formula & space group & system & method & remark & V/N [A^3/atom] & experiment \\
\hline
Sb3AlN3P & P3m1 & - & SevenNet-0 (machine-learned potential) & doubtful: it relaxed to a cell whose proportions differ from the given one's by over 8% & 18.7 & - \\
Ge$_2$Nb$_4$GaSiSb$_4$ & I-42m, #121 & - & DFT (r2SCAN) & - & 18.9 & - \\
Cd$_5$Sn$_3$Se$_8$ & R-3m, #166 & -3% biaxial strain in the (0001) plane & optPBE-vdW & - & 24.9 & - \\
YScIn2N4 & P4mm & +2% biaxial strain in the (001) plane & vdW-DF3-opt1 & - & 13.1 & - \\
cubic diamond (C) & - & +1.2% biaxial strain in the (110) plane & PET-OMAD-S (machine-learned potential) & - & 5.7 & unstrained C (Fd-3m): volume = 5.67 Å³/atom (303 K, diffraction) \\
NaIn2Cl3 & Immm & - & PET-MAD-S 1.6 (machine-learned potential) & - & 28.9 & - \\
NiGa$_2$Se$_4$ & I-4, #82 & - & DFT (LDA) & - & 21.6 & - \\
ordered Y$_2$Hf$_{0.5}$Zr$_{0.5}$N$_3$ & C2/m, #12 & - & HSEsol+SOC & - & 13.1 & - \\
YCo$_3$B$_2$ & P6/mmm, #191 & - & revTPSS & - & 10.6 & volume = 11.01 Å³/atom (diffraction) \\
CsNaSe & P4/nmm, #129 & - & DFT (LDA) & - & 31.0 & volume = 33.56 Å³/atom (diffraction) \\
Cd$_3$SnSe$_4$ & I-42m, #121 & - & mBEEF & - & 31.5 & - \\
BaO$_3$ & Aea2, #41 & - & DFT (r2SCAN) & - & 16.8 & - \\